First-principles data

HAlO₂ (Pmmn) / MACE-MPA-0+D3(BJ) (machine-learned potential) / shear modulus (VRH average): 34.41 GPa / VRH Young's modulus: 89.55 GPa / energy relative to the Pnma phase: 56.50 meV/atom; vs lab value: HAlO2 (Pmn21): shear modulus 145.2 GPa (single crystal, Brillouin scattering)
La₂NiGeO₆ (P4/mmm) / PET-OMat-S (machine-learned potential) / shear modulus (VRH average): 81.60 GPa / VRH Young's modulus: 210.5 GPa / C11: 306.5 GPa / C12: 87.59 GPa / C13: 102.4 GPa / C33: 303.9 GPa
Pb₂SSe (R3̄m) / PBE / shear modulus (VRH average): 28.49 GPa / VRH Young's modulus: 71.74 GPa / C11: 85.49 GPa / C12: 26.36 GPa / C13: 37.21 GPa
Pd₃Hg (Pm3̄m) / MACE-MPA-0 (machine-learned potential) / shear modulus (VRH average): 35.26 GPa / VRH Young's modulus: 96.48 GPa / C11: 147.4 GPa / C12: 109.4 GPa / C44: 53.26 GPa / ν (Hill average): 0.368
TiMoCu2 (P4mm) / EAM (force field) (remark: doubtful: it relaxed to a cell whose proportions differ from the given one's by over 8%) / shear modulus (VRH average): 57.21 GPa / VRH Young's modulus: 149.2 GPa / C11: 185.7 GPa / C12: 110.7 GPa / C13: 103.3 GPa / C33: 147.2 GPa
CrMnTe₂ (Pmma), Pmma before structural optimization / MACE-MPA-0 (machine-learned potential) (remark: doubtful: it relaxed to a cell whose proportions differ from the given one's by over 8%) / shear modulus (VRH average): 21.82 GPa / VRH Young's modulus: 56.84 GPa / ν (Hill average): 0.302 / aggregate compressional wave velocity V_P: 3.478 km/s / transverse elastic wave velocity in the polycrystal: 1.851 km/s / Debye temperature from elastic constants: 214.7 K
In₄Se₃S (P3m1) / PET-OMat-S+D3(BJ) (machine-learned potential) / shear modulus (VRH average): 10.83 GPa / VRH Young's modulus: 28.65 GPa / C11: 59.72 GPa / C12: 20.23 GPa / C13: 12.81 GPa / C33: 38.88 GPa
Nb₃MoN₄ (P6̄m2) / PET-OMat-S (machine-learned potential) / shear modulus (VRH average): 194.2 GPa / VRH Young's modulus: 485.0 GPa / C11: 561.0 GPa / C12: 186.3 GPa / C13: 178.7 GPa / C33: 698.5 GPa
Mn₃Fe₂Ni (Pmm2) / MACE-MPA-0 (machine-learned potential) / shear modulus (VRH average): 85.26 GPa / VRH Young's modulus: 211.2 GPa
Cr₂Zr₂C₃Si (P3m1) / SevenNet-0 (machine-learned potential) / shear modulus (VRH average): 83.93 GPa / VRH Young's modulus: 223.0 GPa / C11: 303.4 GPa / C12: 169.4 GPa / C13: 178.0 GPa / C33: 294.6 GPa
AlBNP (P6̄m2) / LDA / shear modulus (VRH average): 50.10 GPa / VRH Young's modulus: 124.9 GPa / C11: 444.2 GPa / C12: 156.4 GPa / C13: 1.76 GPa / C33: 29.19 GPa
Hf₃Zr₂C₂N₃ (Cm) / PET-OMAD-S (machine-learned potential) / shear modulus (VRH average): 158.0 GPa / VRH Young's modulus: 387.8 GPa / ν (Hill average): 0.227 / aggregate compressional wave velocity V_P: 6.394 km/s / transverse elastic wave velocity in the polycrystal: 3.800 km/s / Debye temperature from elastic constants: 548.8 K
Cs₂ScAgCl₆ (P4/mmm) / PET-OMat-S (machine-learned potential) / shear modulus (VRH average): 9.01 GPa / VRH Young's modulus: 23.37 GPa / C11: 24.39 GPa / C12: 10.73 GPa / C13: 15.43 GPa / C33: 57.17 GPa
Zn₂HgTe₃ (I4̄m2) / Stillinger-Weber (force field) / shear modulus (VRH average): 17.70 GPa / VRH Young's modulus: 47.31 GPa / C11: 77.22 GPa / C12: 31.35 GPa / C13: 37.99 GPa / C33: 66.26 GPa
HgTe (F4̄3m) / LDA / shear modulus (VRH average): 15.40 GPa / VRH Young's modulus: 41.71 GPa / C11: 59.15 GPa / C12: 41.95 GPa / C44: 22.74 GPa / ν (Hill average): 0.354; vs lab value: shear modulus 14.7 GPa, Young's modulus 39.4 GPa (290 K, Hill average from single-crystal stiffnesses), C11 54.8 GPa (zincblende, 290 K), C12 38.1 GPa (zincblende, 290 K), C44 22.2 GPa, Poisson's ratio 0.35 (290 K, Hill average from single-crystal stiffnesses)
3R-CuInO₂ / MACE-MPA-0 (machine-learned potential) / shear modulus (VRH average): 32.04 GPa / VRH Young's modulus: 87.52 GPa / C11: 145.6 GPa / C12: 64.61 GPa / C13: 83.16 GPa / C33: 279.6 GPa
LuZrPt4 (F-43m) / PET-OMat-S (machine-learned potential) / shear modulus (VRH average): 67.55 GPa / VRH Young's modulus: 180.6 GPa / C11: 260.6 GPa / C12: 146.6 GPa / C44: 75.65 GPa
Mn₅Sn₃ (P6₃/mcm) / PET-OMat-S (machine-learned potential) / shear modulus (VRH average): 29.81 GPa / VRH Young's modulus: 76.90 GPa / C11: 107.9 GPa / C12: 48.09 GPa / C13: 27.69 GPa / C33: 126.3 GPa
Pd (Fm-3m) / EAM (force field) / shear modulus (VRH average): 49.33 GPa / VRH Young's modulus: 136.5 GPa / C11: 232.6 GPa / C12: 175.6 GPa / C44: 71.23 GPa; vs lab value: shear modulus 43 GPa (polycrystal, 298 K, coarse-grained, ultrasonic), Young's modulus 117 GPa (99.5% purity), C11 227 GPa (fcc, 300 K), C12 171 GPa (fcc, single crystal), C44 71.7 GPa (single crystal, 300 K, adiabatic)
Sn₂SbI (P4/mmm) / PET-MAD-S 1.6 (machine-learned potential) / shear modulus (VRH average): 9.97 GPa / VRH Young's modulus: 27.37 GPa / C11: 51.13 GPa / C12: 41.20 GPa / C13: 11.75 GPa / C33: 90.20 GPa
cubic SrSnO₃ (Pm3̄m) / optB88-vdW / shear modulus (VRH average): 90.75 GPa / VRH Young's modulus: 222.5 GPa / C11: 265.8 GPa / C12: 70.10 GPa / C44: 86.32 GPa
zinc-blende GaAs (F-43m) / PBE+D3(BJ) / shear modulus (VRH average): 41.32 GPa / VRH Young's modulus: 103.4 GPa / C11: 107.2 GPa / C12: 50.44 GPa / C44: 53.16 GPa; vs lab value: shear modulus 46.6 GPa, Young's modulus 119 GPa (single crystal), C11 118.8 GPa (single crystal, 300 K), C12 53.5 GPa (293 K), C44 59.4 GPa (zincblende, single crystal, pure)
BaZnSbF (P4/nmm) / PBE / shear modulus (VRH average): 13.03 GPa / VRH Young's modulus: 35.39 GPa / C11: 79.93 GPa / C12: 27.63 GPa / C13: 29.56 GPa / C33: 49.38 GPa
Ga₃NAs₂ (P3m1) / PET-OMat-S (machine-learned potential) / shear modulus (VRH average): 35.57 GPa / VRH Young's modulus: 91.63 GPa / C11: 113.2 GPa / C12: 53.87 GPa / C13: 38.70 GPa / C33: 162.0 GPa
InGa₂P₃ (Imm2), under 1 GPa / PET-MAD-S 1.6 (machine-learned potential) / shear modulus (VRH average): 42.89 GPa / VRH Young's modulus: 108.7 GPa / ν (Hill average): 0.267 / aggregate compressional wave velocity V_P: 5.511 km/s / transverse elastic wave velocity in the polycrystal: 3.108 km/s / Debye temperature from elastic constants: 369.4 K
HfV₂O₆ (C2) / PET-OMat-S (machine-learned potential) / shear modulus (VRH average): 8.32 GPa / VRH Young's modulus: 19.01 GPa / ν (Hill average): 0.142 / aggregate compressional wave velocity V_P: 2.411 km/s / transverse elastic wave velocity in the polycrystal: 1.557 km/s / Debye temperature from elastic constants: 186.7 K
half-Heusler TaRuSb / r2SCAN+SOC / shear modulus (VRH average): 77.58 GPa / VRH Young's modulus: 205.0 GPa / C11: 291.9 GPa / C12: 140.5 GPa / C44: 78.84 GPa / ν (Hill average): 0.321
Li2TiTeO6 (R3) / MACE-MPA-0+D3(BJ) (machine-learned potential) / shear modulus (VRH average): 94.85 GPa / VRH Young's modulus: 231.6 GPa / C11: 252.0 GPa / C12: 60.78 GPa / C13: 90.63 GPa / C33: 259.1 GPa
A-type Lu₂O₃ / PBE / shear modulus (VRH average): 39.82 GPa / VRH Young's modulus: 109.7 GPa / C11: 253.0 GPa / C12: 142.6 GPa / C13: 100.1 GPa; vs lab value: Lu2O3 (Ia-3): Young's modulus 178 GPa (ceramic); Lu2O3 (Mn2O3 type, Ia-3): shear modulus 69.31 GPa (polycrystal, 293 K, 96% dense, resonance)
Mn₃Ru₃Sn₂ (P4mm) / PET-OMat-S (machine-learned potential) / shear modulus (VRH average): 50.77 GPa / VRH Young's modulus: 131.9 GPa / C11: 157.4 GPa / C12: 58.61 GPa / C13: 104.7 GPa / C33: 144.1 GPa
Sc₃In₂N₅ (I4/mmm) / PET-OMAD-S (machine-learned potential) / shear modulus (VRH average): 119.8 GPa / VRH Young's modulus: 296.1 GPa / C11: 376.2 GPa / C12: 75.67 GPa / C13: 118.4 GPa / C33: 303.7 GPa
Ta₄NbC₅ (P6̄m2) / PET-MAD-S 1.6 (machine-learned potential) / shear modulus (VRH average): 100.1 GPa / VRH Young's modulus: 261.1 GPa / C11: 404.5 GPa / C12: 91.44 GPa / C13: 127.8 GPa / C33: 523.0 GPa